* LuVFe₅Al₆ [No. 44]: PBE net magnetic moment 0.5 μB/atom
* C54 titanium disilicide: LAK volume 14 Å³/atom; vs expt.: volume 14.14 Å³/atom (diffraction)